Simulation summary

Calculations on MgHgZnSe₃ [P3m1] with r2SCAN+D4 (remark: doubtful) yield a static k value of 12.

With BLYP, we obtain for LiZn₂GaO₄ [I4̄2m] a volume of 12 Å³/atom.

Calculations on Sr₂AgAuO₄ [C2/m] with MACE-MPA-0+D3(BJ) (machine-learned potential) yield a θD from the mean sound velocity of 282.7 K.

Calculations on Na₂POF₅ [Imm2] with PBEsol+D3(BJ) yield an effective mass of electrons of 0.61 m0.

Calculations on Sn₂PbSi₅ [P4̄2m] with DFT (r2SCAN) yield a unit-cell edge length a of 5.917 Å, a c of 5.891 Å, a calculated density of 4.711 g/cc, a mean nearest-neighbour distance of 2.487 Å, a shortest Sn nearest-neighbour distance of 2.596 Å and a longest Sn–X distance (X = first-shell neighbor) of 2.596 Å.

In the lab, unstrained AlAs (zinc blende, F-43m) shows a highest zone-centre phonon of 363 cm⁻¹ (Raman). With DFT (PBEsol), we obtain for wurtzite AlAs (+2.4% uniaxial strain along [0001]) (remark: without LO-TO splitting) a highest optical phonon frequency at Γ of 349 1/cm.

With DFT (r2SCAN), we obtain for KSnS₃ [P1̄] (-4.5% biaxial strain in the (001) plane, other dimensions held) an energy difference ΔE with respect to the unstrained lattice of 20.06 meV atom⁻¹ and an average in-plane normal stress (+ tensile, − compressive) of -2.787 GPa.

Calculations on Sc₂InC [R3̄m] with DFT (r2SCAN) yield a calculated E_gap of 0.0 eV.

With DFT (r2SCAN), we obtain for SrCa2P2 [P-3m1] a calculated Eg (direct) of 2.282 eV.

Calculations on TaNbCo₄Al₆ [I4/mmm] with DFT (PBEsol) yield a lowest zone-centre optic mode frequency (negative when imaginary) of 120.9 1/cm.

Calculations on VMoNbS₆ [Cm] (+2% biaxial strain in the (001) plane) with rVV10 (remark: without LO-TO splitting) yield a highest optical phonon frequency at Γ of 383 1/cm.

With DFT (PBEsol), we obtain for Li₂YBiTe₄ [P2/m] a volume of 28 Å³/atom.